Simulation summary

| Crystal | Symmetry | System | Method | Result | measured |
|---|---|---|---|---|---|
| Cu3AuIn5Sn3 | Cm | - | BEEF-vdW | N(E) within ~0.4 eV of EF 0.346 states/eV per atom | - |
| intermetallic WMoRu₅Ir | Amm2 | - | DFT-PBEsol | N(E) within ~0.4 eV of EF 0.846 states/eV per atom | - |
| TaSn₄S₇Se₃ | P3m1 | - | SCAN | N(E) within ~0.4 eV of EF 0.178 states/eV per atom | - |
| GeFe2O4 | Fd-3m | -2% biaxial strain in the (111) plane | DFT-PBEsol | N(E) within ~0.4 eV of EF 0.447 states/eV per atom; spin polarisation near the Fermi level -98.93 %; maximum atom-resolved spin moment 3.604 Bohr magnetons; strain-induced change in total energy 5.725 meV per atom; average in-plane normal stress (+ tensile, − compressive) -4.414 GPa | unstrained GeFe2O4 (Fd-3m): ordered moment = 4.05 μB (for Fe, 1.8 K, neutron powder diffraction) |
| CTe₂ | Pbcn | at 2 GPa | rVV10 | N(E) within ~0.4 eV of EF 0.391 states/eV per atom | - |
| vanadium tungsten nickel silicide V₃WNi₃Si₅ | R3m | - | DFT-PBEsol | N(E) within ~0.4 eV of EF 0.726 states/eV per atom; spin polarisation near the Fermi level 0.43 %; maximum atom-resolved spin moment 0.417 Bohr magnetons | - |
| intermetallic FeIr₆Al | P4/mmm | spins 120° spiral | DFT-PBEsol | N(E) within ~0.4 eV of EF 0.946 states/eV per atom; maximum atom-resolved spin moment 2.211 Bohr magnetons | - |
| ReMo3S8 | Imm2 | - | rVV10 | N(E) within ~0.4 eV of EF 0.285 states/eV per atom | - |